Simulation summary

r²SCAN predicts that Ga3AlAs2Sb2 in Cmm2 has a ΔE$_f$ of -0.33 eV/atom.
revTPSS predicts that Be$_2$AgGaSe$_4$ in I$\bar{4}$2m has a theoretical VBM–CBM gap of 1.81 eV.
PET-OMat-S (machine-learned potential) gives PrNiB$_2$ in Amm2 a ΔE$_f$ of -0.23 eV/atom.
BLYP predicts that LaScAg$_2$F$_8$ in I4/mmm has a theoretical VBM–CBM gap of 2.74 eV.
PBEsol on HSE06 bands+SOC gives CdInPS in R3m an orientation-averaged electron mobility at 300 K of 1203 cm2/V·s, a basal-plane electron mobility at 300 K of 1217 cm2/V·s, a 300 K electron mobility along the crystallographic c-axis of 1174 cm2/V·s, a direction-averaged hole drift mobility at 300 K of 98.88 cm2/V·s, a basal-plane hole mobility at 300 K of 134.1 cm2/V·s and a μ$_h$,c (300 K) of 28.41 cm2/V·s.
r²SCAN predicts that BeCdSn$_2$SbAs$_3$ in Cm ((001)-plane biaxial strain: -1.2%) has a mean atomic volume of 26.2 Å3/atom.
r2SCAN+rVV10 gives NbAl in Cmmm an electronic density of states near the Fermi level (within about 0.2 eV) of 0.429 states/eV per atom and a mean Fermi speed of 5.625 10⁵ m/s.
HSE predicts that monoclinic LiMnO2 in C2/m (remark: not the ground state) has a maximum local spin moment of 3.463 μB. In the lab, LiMnO2 (Pmmn) shows an ordered moment of 3.69 μB (for Mn, 11 K, neutron powder diffraction).
rVV10 predicts that Sn3S4Se2 in Cm has a hole conductivity effective mass (directional harmonic mean) of 1.083 m_0, a Hill-averaged shear modulus G$_H$ of 19.17 GPa, an E$_{Hill}$ of 48.75 GPa and a Hill-averaged Poisson ratio of 0.271.
optB86b-vdW gives CdZn$_5$S$_5$Se in P3m1 a mean atomic volume of 21.2 Å3/atom.
GGA-PBEsol gives PtAu in P6$_3$/mmc a ΔE$_f$ of 0.04 eV/atom.
PET-OMAD-S+D3(BJ) (machine-learned potential) gives SrB$_2$S$_4$ in Cccm a mean atomic volume of 18.1 Å3/atom. In the lab, SrB2S4 (R-3) shows a volume of 21.93 Å³/atom (diffraction).
GGA-PBEsol gives TaNi$_2$Ga in P4/mmm (remark: without LO-TO splitting) an ω$_{max}$(Γ) of 238 cm⁻¹.
HLE17 gives ScTe in P63/mmc (at 4.5 GPa) an electronic density of states near the Fermi level (within about 0.2 eV) of 0.707 states/eV per atom.
DD-r2SCANH predicts that Ga4Al3PAs6 in R3m (+3% uniaxial strain along [0001]) has a theoretical VBM–CBM gap of 1.68 eV.
r2SCAN+D3(BJ) gives ScAuTe3 in Cmc21 a minimum optical phonon frequency ω$_{min}$ at the Γ point (imaginary modes negative) of 28.86 cm⁻¹.
HSE gives WRu3Ga2 in P4/mmm a mean atomic volume of 13.8 Å3/atom.
DFT-LDA gives CuSnP$_2$ in I$\bar{4}$2d a ΔE$_f$ of -0.02 eV/atom.
CAM-B3LYP gives ordered LiCaP$_{0.5}$As$_{0.5}$ in P$\bar{6}$m2 a theoretical lowest direct bandgap of 5.064 eV.
GGA-PBEsol gives Mg$_5$Pd in P$\bar{6}$2m (remark: without LO-TO splitting) an ω$_{max}$(Γ) of 306 cm⁻¹.
r²SCAN predicts that ordered CuBS$_{1.5}$Se$_{0.5}$ in C2 ((001)-plane biaxial strain: +1%) has a minimum optical phonon frequency ω$_{min}$ at the Γ point (imaginary modes negative) of 91.64 cm⁻¹, a ⟨ε$_∞$⟩ of 8.055 and a long-wavelength index of refraction (isotropic average) of 2.838.
HISS gives ordered CuIn$_{0.5}$Ga$_{0.5}$S$_2$ in I$\bar{4}$ (+3.6% shear deformation between [001] and [110]) a minimum optical phonon frequency ω$_{min}$ at the Γ point (imaginary modes negative) of 78.41 cm⁻¹.
HSE gives LaAuPd$_2$ in R3m (remark: without LO-TO splitting) an ω$_{max}$(Γ) of 181 cm⁻¹.
DFT-LDA predicts that Sr2SeF2 in I4/mmm (remark: doubtful) has a hole conductivity effective mass (directional harmonic mean) of 0.816 m_0.